Calculated properties

r2SCAN predicts that the (31̄2̄1) face of K₃Nb₃O₆(BO₃)₂ in P31m, #157 (remark: perhaps lowered by a distortion) has an E_surf of 1.24 J/m².

r2SCAN predicts that MgZr2B4C in R-3m has a K_0 of 190 GPa.

r²SCAN+U predicts that Ni₅O₈ in C2/m, #12 has a maximum on-site magnetic moment of 1.62 μB, a saturation magnetization of 0.00 T and an E(lowest non-FM order) − E(FM) of -14 meV per magnetic atom.

r2SCAN predicts that Pd₃SnO₈ in P2/m, #10 has a K_0 of 115 GPa.

HSEsol predicts that GaS in R-3m has a formation energy of -0.76 eV/atom. When GaS (P63/mmc) is measured, the formation enthalpy is -210 kJ/mol, or -1.088 eV/atom (298 K).

r2SCAN predicts that Cs2Sc(HPO3)2Cl in P-3 has a V/N of 18.5 Å^3/atom.

r²SCAN+rVV10 predicts that LiGeTaO₅ in P2₁/c, #14 has a net magnetization of 0.00 μB/atom.

r2SCAN predicts that TiRhPt6BeSi in I4mm has a net magnetization of 0.00 μB/atom.